| Crystal | Symmetry | System | Theory | Remark | Result | experimental value |
|---|---|---|---|---|---|---|
| VSe | Cmcm | - | DFT (PBEsol) | - | largest V–ligand distance in the first coordination shell 2.568 Å | - |
| As2CuNiSr | No. 119 | +0.75% isotropic strain within the (110) plane | DFT (PBE) | - | mean atomic volume 19.1 A^3/atom | - |
| Pb2CdH6 | I4/mmm | - | DFT-LDA | - | mean atomic volume 11.7 A^3/atom | - |
| Ge6Si5Sn | No. 5 | +2% isotropic strain within the (010) plane | DFT (PBEsol) | - | lowest optical phonon frequency at Γ (imaginary shown as negative) 74.05 cm⁻¹ | - |
| VMnFe4 | P-6m2 | - | MACE-MPA-0 (machine-learned potential) | - | bulk modulus K 122 GPa | - |
| CoFeS2 | No. 166 | - | PET-OMat-S (machine-learned potential) | - | lowest optical phonon frequency at Γ (imaginary shown as negative) 72.30 cm⁻¹ | - |
| ScCuMn2S4 | P4/mmm | - | SCAN | - | magnetic moment per atom 1.04 μB per atom | - |
| Pd3Cu3Sb2 | R-3m | at 4 GPa | DFT (PBEsol) | - | calculated Eg 0.00 eV | - |
| ordered Sn0.5Si0.5O2 | No. 65 | -1% uniaxial strain parallel to [100] | HSE06@PBE | - | calculated Eg 3.75 eV | - |
| CuGaO8W2 | No. 15 | - | PET-MAD-S 1.6 (machine-learned potential) | - | mean atomic volume 10.7 A^3/atom | - |
| BN2Sb | No. 187 | using the AlBN2 cell parameters | rVV10 | without LO-TO splitting | highest optical phonon frequency at Γ 1560 cm⁻¹ | - |
| HfZrTi2Se8 | Pmm2 | +2% biaxial strain in the (001) plane, other dimensions held | DFT (PBEsol) | - | calculated Eg 0.00 eV | - |
| AlCr2SnTi4 | No. 166 | - | optB86b-vdW | - | mean atomic volume 15.4 A^3/atom | - |
| Li2NbO6Ta | No. 5 | +3% uniaxial strain parallel to [001] | DFT (PBEsol) | - | ΔE vs. the undeformed cell 2.610 meV/atom; σ (uniaxial, tension positive) 2.788 GPa | - |
| ordered AlP0.5As0.5 | No. 160 | - | PET-OMat-S+D3(BJ) (machine-learned potential) | - | ΔHf -0.49 eV atom⁻¹ | - |
| IrRu | No. 187 | - | AM05 | - | D(E) averaged from about 0.2 eV below to about 0.2 eV above EF 0.954 states/eV per atom; Fermi-surface average of vF 5.129 10⁵ m/s | - |
| Cl3P | No. 173 | - | r²SCAN+D3(BJ) | - | isotropic shear modulus μ (Hill approximation) 3.43 GPa; Young's modulus E in the Hill approximation 8.92 GPa; c11 11.56 GPa; c12 4.68 GPa; c13 6.31 GPa | - |
| BePbSTe | No. 160 | +2.4% uniaxial strain parallel to [11-20] | r²SCAN+rVV10 | doubtful | D(E) averaged from about 0.2 eV below to about 0.2 eV above EF 0.254 states/eV per atom | - |
| Hf3N6Ti2W | No. 12 | - | PET-OMAD-S (machine-learned potential) | - | isotropic shear modulus μ (Hill approximation) 145.0 GPa; Young's modulus E in the Hill approximation 371.4 GPa; Voigt-Reuss-Hill Poisson ratio ν_VRH 0.281; longitudinal sound velocity vl (polycrystalline) 6.336 km s⁻¹; vt (polycrystal) 3.498 km s⁻¹; Debye temperature (elastic) 529.9 K | - |
| NbIr | P4/mmm | - | DFT (PBEsol) | - | basal-plane ρλ 5.557 10⁻¹⁶ Ω m²; product of resistivity and electron mean free path along the c direction 6.005 10⁻¹⁶ Ω m² | - |
| AlCuSn | No. 107 | - | AM05 | - | mean atomic volume 17.5 A^3/atom | - |
| GeMg2O4 | No. 164 | -1.6% uniaxial strain parallel to [11-20] | PET-MAD-S 1.6+D3(BJ) (machine-learned potential) | - | mean atomic volume 10.7 A^3/atom | unstrained GeMg2O4 (Fd-3m): volume 10.01 Å³/atom (diffraction) |
| Pt4S3Se5 | P3m1 | - | rev-vdW-DF2 | - | length of lattice vector a 3.708 Å; c 19.80 Å; density 8.956 g cm⁻³; average nearest-neighbor distance ⟨dNN⟩ 2.481 Å; min. Se–1NN distance 2.509 Å; largest Se–ligand distance in the first coordination shell 2.523 Å | - |
| Br2ClIIn2K2 | No. 99 | - | DFT (PBEsol) | - | mean atomic volume 30.9 A^3/atom | - |
| Cd3MgSe2Te2 | No. 156 | - | GLLB-SC | - | mh* (harmonic average over directions) 0.369 mₑ | - |
| BaCaMg4P4 | No. 10 | +3% biaxial strain in (100), no Poisson relaxation | MACE-MPA-0 (machine-learned potential) | - | ΔE vs. the undeformed cell 18.83 meV/atom; average of the two in-plane principal stresses (tension taken as positive) 3.992 GPa | - |
| ordered MgSe0.75Te0.25 | No. 156 | - | DFT (PBEsol) | without LO-TO splitting | highest optical phonon frequency at Γ 316 cm⁻¹ | - |
| ordered Cd0.75Zn0.25Se | No. 156 | [11-20]–[1-100] shear strain: +3% | Stillinger-Weber (force field) | - | ΔE vs. the undeformed cell 2.450 meV/atom; shearing stress (τ) 0.984 GPa | - |
| AsCoCuO4 | No. 63 | - | PBE+U | - | mean atomic volume 11.5 A^3/atom | - |
| In7N4P3 | R3m | - | PET-MAD-S 1.6 (machine-learned potential) | - | isotropic shear modulus μ (Hill approximation) 40.48 GPa; Young's modulus E in the Hill approximation 106.3 GPa; c11 156.9 GPa; c12 62.08 GPa; c13 57.43 GPa; c33 186.7 GPa | - |
| ordered Hf0.125Ti0.875N | No. 10 | - | PET-OMAD-S (machine-learned potential) | - | isotropic shear modulus μ (Hill approximation) 159.7 GPa; Young's modulus E in the Hill approximation 398.6 GPa | - |
| ScCu2InO4 | C2/m | - | PBEsol+U | doubtful | mh* (harmonic average over directions) 2.916 mₑ | - |